First-principles data

Sr2ScO3Cl in P4/nmm; PBEsol; enthalpy of formation -3.13 eV atom⁻¹
Pu2Zn3Ga in R-3m; PET-OMat-S (machine-learned potential); enthalpy of formation -0.31 eV atom⁻¹
Ba4CoNi3Ga8 in Cm; r2SCAN+rVV10 (remark: doubtful: it includes the strain energy of another functional's geometry); enthalpy of formation -0.42 eV atom⁻¹
Cs2BiF6 in P-3m1; PBEsol; enthalpy of formation -2.47 eV atom⁻¹
Bi2SnO5 in Cmc2_1; HSE06; enthalpy of formation -1.29 eV atom⁻¹
Ba9Bi2AsO3 in P-3m1; MACE-MPA-0 (machine-learned potential); enthalpy of formation -1.48 eV atom⁻¹
MnNi2Zn in I4/mmm; PBEsol; enthalpy of formation -0.15 eV atom⁻¹
MgBeZnTe3 in P3m1; r2SCAN; enthalpy of formation -0.64 eV atom⁻¹
Y2Cu2O5 in C2/m; SevenNet-0 (machine-learned potential); enthalpy of formation -2.20 eV atom⁻¹ [measured: Y2Cu2O5 (Pna21): formation enthalpy = -2210 kJ/mol, or -2.545 eV/atom (powder, 298.15 K)]
Cd3Al2GaAs3Se3 in Cm; LDA (remark: doubtful: it includes the strain energy of another functional's geometry); enthalpy of formation -0.46 eV atom⁻¹
Zr2MnCu in P4/mmm; PBEsol; enthalpy of formation -0.13 eV atom⁻¹
Hf4FeSi in P4/mcc; r2SCAN; enthalpy of formation -0.33 eV atom⁻¹
SrAgVTe3 in P21/m; PET-OMat-S (machine-learned potential); enthalpy of formation -0.68 eV atom⁻¹
SrMgAlSi3 in P3m1; PET-MAD-S 1.6 (machine-learned potential); enthalpy of formation -0.12 eV atom⁻¹
Hf2Ni3Cu4 in C2/m; SevenNet-l3i5 (machine-learned potential); enthalpy of formation -0.33 eV atom⁻¹
Mg6ZnIn2 in P-62m; PET-OMat-S (machine-learned potential); enthalpy of formation -0.10 eV atom⁻¹